{"formula": "monoclinic potassium sodium lead fluoride (K2NaPbF6)", "sg": "P2_1/c, No. 14", "xc": "r2SCAN meta-GGA", "formation energy relative to the convex hull [meV atom⁻¹]": 56, "atomization energy per atom [eV per atom]": 3.79, "mass per unit volume [g/cm^3]": 4.18, "E_form (SOC) [eV per atom]": -2.667}
{"formula": "monoclinic Y-Pt-In compound Y2Pt2In3", "sg": "C2/m, No. 12", "xc": "r2SCAN meta-GGA", "plasma frequency [eV]": 4.00, "root-mean-square Fermi velocity [×10⁵ m/s]": 4.31, "ρλ [×10⁻¹⁶ Ω m²]": 15.0, "lowest free-carrier plasma energy [eV]": 3.62, "ħω_p (max) [eV]": 4.40, "figure of merit ρλ along the optimal transport axis [×10⁻¹⁶ Ω m²]": 13.1}
{"formula": "LaYbZn2", "sg": "Fm-3m", "xc": "r2SCAN meta-GGA", "Bader volume averaged over La sites [Å^3]": 25.0, "Bader volume averaged over Yb sites [Å^3]": 19.0, "Bader volume averaged over Zn sites [Å^3]": 27.4}
{"formula": "Li2AgPS4", "sg": "Pmn21", "xc": "r2SCAN meta-GGA", "P–S nearest-neighbor distance [Å]": 2.05, "Li–S nearest-neighbor distance [Å]": 2.40, "Ag–S nearest-neighbor distance [Å]": 2.55}
{"formula": "La3Cu2In7", "sg": "Cmmm", "xc": "r2SCAN meta-GGA", "C_abs/V of a small sphere in water (400–700 nm) [μm²/μm³]": 19, "C_abs/V of a small sphere in water (700–1350 nm) [μm²/μm³]": 5.2}
{"formula": "monoclinic indium rhodium fluoride (InRhF6)", "sg": "C2/m, No. 12", "xc": "r²SCAN+rVV10", "indium 5s occupation number per atom": 0.4, "VBM-referenced center of mass of the occupied In 5s partial DOS [eV]": -6.91, "indium 5p occupation number per atom": 0.5, "VBM-referenced center of mass of the occupied In 5p partial DOS [eV]": -5.44, "rhodium 4d occupation number per atom": 7.0, "VBM-referenced center of mass of the occupied Rh 4d partial DOS [eV]": -1.83}
{"formula": "tetragonal potassium azide", "xc": "r²SCAN + SOC", "SOC-corrected r2SCAN band gap [eV]": 4.67}
{"formula": "tetragonal rubidium sodium cerium fluoride (Rb2NaCeF6)", "sg": "I4/m, No. 87", "xc": "r²SCAN+U", "formation energy relative to the convex hull [meV atom⁻¹]": 33, "mass per unit volume [g/cm^3]": 4.06}
{"formula": "trigonal tantalum chromium gallium carbide (TaCrGaC)", "sg": "P-3m1, No. 164", "xc": "r2SCAN meta-GGA", "⟨q_Bader⟩(Ta) [e]": 1.29, "⟨q_Bader⟩(Cr) [e]": 1.08, "⟨q_Bader⟩(Ga) [e]": -0.56, "⟨q_Bader⟩(C) [e]": -1.81}
{"formula": "triclinic chlorobenzoic acid", "sg": "P-1, No. 2", "xc": "r²SCAN+rVV10", "electron effective mass for density of states calculations [m_e]": 4.1, "Nc at room temperature [cm^-3]": 2.1e+20, "energy of the next conduction band above the lowest one [eV]": 0.08, "valence-band hole effective mass [m_e]": 5.4, "mh* (DOS) [m_e]": 5.9, "NV (300 K) [cm^-3]": 3.6e+20}
{"formula": "C26H18Br2Cl2CuN4O6S2", "sg": "P-1", "xc": "r²SCAN+rVV10", "magnetic moment per atom [μ_B/atom]": 0.02}
{"formula": "orthorhombic Y-Pd-In compound Y5Pd6In11", "sg": "Cmmm, No. 65", "xc": "r2SCAN meta-GGA", "ΔHf [eV per atom]": -0.72}
{"formula": "triclinic C7H16N6O3", "sg": "P-1, No. 2", "xc": "r²SCAN+rVV10 shifted to the HSE06 gap", "real part of the refractive index at 589 nm with the electric field 28° off the a axis": 1.51, "principal refractive index at 589 nm (axis inclined 56° to c)": 1.80, "n(589 nm) at 28° from the b axis": 1.96}
{"formula": "triclinic AuSe4S2Cl2", "sg": "P-1, No. 2", "xc": "r²SCAN+rVV10", "Se–S nearest-neighbor distance [Å]": 2.20, "Au–Cl nearest-neighbor distance [Å]": 2.44}
{"formula": "La4As2PSe", "sg": "P2/m", "xc": "r²SCAN+rVV10", "computed band gap [eV]": 0.00}
{"formula": "Sr2Ni3RhGe4", "sg": "P-4m2", "xc": "r2SCAN meta-GGA", "germanium 4p occupation number per atom": 3.1, "occupied Ge 4p band centre relative to EF [eV]": -3.13}
{"formula": "monoclinic cesium terbium sulfide (CsTb5S8)", "sg": "C2/m, No. 12", "xc": "r²SCAN+rVV10 shifted to the HSE06 gap", "long-wavelength index of refraction": 2.29, "electronic dielectric constant": 5.23, "RI at 589 nm": 2.41, "optical birefringence (λ → ∞)": 0.098, "birefringence value (Δn) at λ = 589 nm": 0.123, "Abbe number (νd)": 13}
{"formula": "monoclinic sodium strontium chromium fluoride (NaSrCrF6)", "sg": "P2_1/c, No. 14", "xc": "r²SCAN+U", "ΔHf [eV per atom]": -3.48}
{"formula": "MgPdPt2O6", "sg": "Cmmm", "xc": "r2SCAN meta-GGA", "shear modulus μ [GPa]": 72.6, "Young's modulus (Y) [GPa]": 195, "Poisson ratio": 0.34, "mass per unit volume [g/cm^3]": 9.20, "bulk modulus under hydrostatic loading [GPa]": 208, "universal anisotropy index (5G_V/GR + KV/KR − 6)": 1.9}
{"formula": "tetragonal Er-Os-Ga compound Er2Os3Ga10", "sg": "P4/mbm, No. 127", "xc": "r2SCAN meta-GGA", "shear modulus μ [GPa]": 87.1, "Young's modulus (Y) [GPa]": 217, "Poisson ratio": 0.25, "mass per unit volume [g/cm^3]": 10.8, "bulk modulus under hydrostatic loading [GPa]": 143, "universal anisotropy index (5G_V/GR + KV/KR − 6)": 0.21}
{"formula": "monoclinic palladium zirconium telluride (PdZrTe2)", "sg": "P2_1/c, No. 14", "xc": "r²SCAN+rVV10", "average volume per atom [Å³ per atom]": 27.0}
{"formula": "orthorhombic Sr-Ag-Al compound Sr3Ag2Al9", "sg": "Immm, No. 71", "xc": "r2SCAN meta-GGA", "Ag–Al nearest-neighbor distance [Å]": 2.70, "shortest Al–Al bond length [Å]": 2.70, "Sr–Al nearest-neighbor distance [Å]": 3.25}
{"formula": "trigonal Pd-Cu-Sn compound PdCuSn2", "sg": "P-3m1, No. 164", "xc": "r2SCAN meta-GGA", "wavelength of the dip in reflectivity [nm]": 740, "reflectance at the dip [%]": 68}
{"formula": "rutile magnesium fluoride", "sg": "P4_2/mnm, No. 136", "xc": "r2SCAN meta-GGA", "Vzz at the Mg nucleus [×10²¹ V/m²]": 0.70, "EFG asymmetry parameter η at the Mg site": 0.23, "modulus of the magnesium nuclear quadrupole coupling e²Qq/h [MHz]": 3.38, "Mg NQR frequency ν_NQR (highest line) [MHz]": 1.00, "Vzz at the F nucleus [×10²¹ V/m²]": -4.72, "EFG asymmetry parameter η at the F site": 0.31, "experimental value": "field gradient asymmetry = 0.32 (for Mg, at the Mg site, by nuclear magnetic resonance, on a powder), quadrupole coupling = 3.51 MHz (for Mg, for ²⁵Mg, by nuclear magnetic resonance, on a powder)"}
{"formula": "rhombohedral In-Sn-Bi compound In8SnBi6", "sg": "R-3, No. 148", "xc": "r²SCAN+rVV10", "⟨q_Bader⟩(In) [e]": 0.21, "⟨q_Bader⟩(Sn) [e]": 0.16, "⟨q_Bader⟩(Bi) [e]": -0.31}
{"formula": "monoclinic RbLa(SO4)2", "sg": "P2/c, No. 13", "xc": "r2SCAN meta-GGA", "rubidium 4p occupation number per atom": 6.0, "VBM-referenced center of mass of the occupied Rb 4p partial DOS [eV]": -7.76, "lanthanum 5d occupation number per atom": 1.1, "VBM-referenced center of mass of the occupied La 5d partial DOS [eV]": -3.69, "lanthanum 4f occupation number per atom": 0.2, "VBM-referenced center of mass of the occupied La 4f partial DOS [eV]": -2.17}
{"formula": "NdPtSb", "sg": "P63mc", "xc": "r2SCAN meta-GGA", "Im ε_inter at ħω = 3 eV": 10, "Im ε_inter at ħω = 5 eV": 9.8}
{"formula": "monoclinic Mg-Ir-Zn compound Mg8Ir2Zn", "sg": "C2/m, No. 12", "xc": "r2SCAN meta-GGA", "bulk resistivity times mean free path along the axis where the product is largest [×10⁻¹⁶ Ω m²]": 29.9}
{"formula": "hexagonal Mo-Al compound MoAl5", "sg": "P6_322, No. 182", "xc": "r2SCAN meta-GGA", "Im ε_inter at ħω = 0.5 eV": 13, "Im ε_inter at ħω = 0.75 eV": 13, "Im ε_inter at ħω = 1 eV": 17, "Im ε_inter at ħω = 1.25 eV": 18, "Im ε_inter at ħω = 1.5 eV": 24, "Im ε_inter at ħω = 2 eV": 34}
{"formula": "tetragonal Zr-Co-Ru compound Zr3CoRu2", "sg": "P4/mmm, No. 123", "xc": "r2SCAN meta-GGA", "Im ε_inter at ħω = 3 eV": 20, "Im ε_inter at ħω = 5 eV": 13}
{"formula": "tetragonal La-Mg-Zn compound La6MgZn", "sg": "I4/mmm, No. 139", "xc": "r2SCAN meta-GGA", "Bader volume averaged over La sites [Å^3]": 35.3, "Bader volume averaged over Mg sites [Å^3]": 26.6, "Bader volume averaged over Zn sites [Å^3]": 31.9}
{"formula": "monoclinic lanthanum indium neptunium telluride (La2In3NpTe6)", "sg": "C2/m, No. 12", "xc": "r²SCAN+rVV10", "magnetic moment per atom [μ_B/atom]": 0.00}